Task: estimate the PBE+D3(BJ) result for Al2AsSb [P3m1].
Answer: average volume per atom 26 Å3/atom

Task: estimate the rev-vdW-DF2 result for CoNbSe4 [P-6m2].
Answer: average volume per atom 20 Å3/atom

Task: estimate the PBE+D3(BJ) result for InTe [Fm-3m].
Answer: average volume per atom 30 Å3/atom
Experiment gives InTe (Fm-3m) a volume of 29.22 Å³/atom (diffraction).

Task: estimate the rev-vdW-DF2 result for PbSn3O4 [Cm] (at 2 GPa).
Answer: average volume per atom 17 Å3/atom

Task: estimate the GGA-PBE result for L12 ScIr3 [Pm-3m].
Answer: average volume per atom 15 Å3/atom

Q: What does rigid-ion Morse (force field) give for Zr3GeO8 [I-42m] (+0.5% uniaxial strain along [100])?
A: The average volume per atom is 11 Å3/atom.
Measurements on unstrained Zr3GeO8 (I-42m) find a volume of 10.91 Å³/atom (diffraction).

Q: What does PET-OMat-S (machine-learned potential) give for TaNb3As2Bi2 [Cm] (-1.5% biaxial strain in the (010) plane)?
A: The average volume per atom is 20 Å3/atom.

Task: estimate the GGA-PBE result for NbTaLi2S6 [R3].
Answer: average volume per atom 20 Å3/atom

Task: estimate the GGA-PBE result for CdSr3F8 [Pm-3m].
Answer: average volume per atom 16 Å3/atom

Task: estimate the GGA-PBEsol result for PbSnTi2O6 [P4/mmm].
Answer: average volume per atom 12 Å3/atom

Q: What does r²SCAN give for Co6MoTa [P-6m2]?
A: The average volume per atom is 11 Å3/atom.

Q: What does GGA-PBEsol give for MoWSe6 [P4mm]?
A: The average volume per atom is 33 Å3/atom.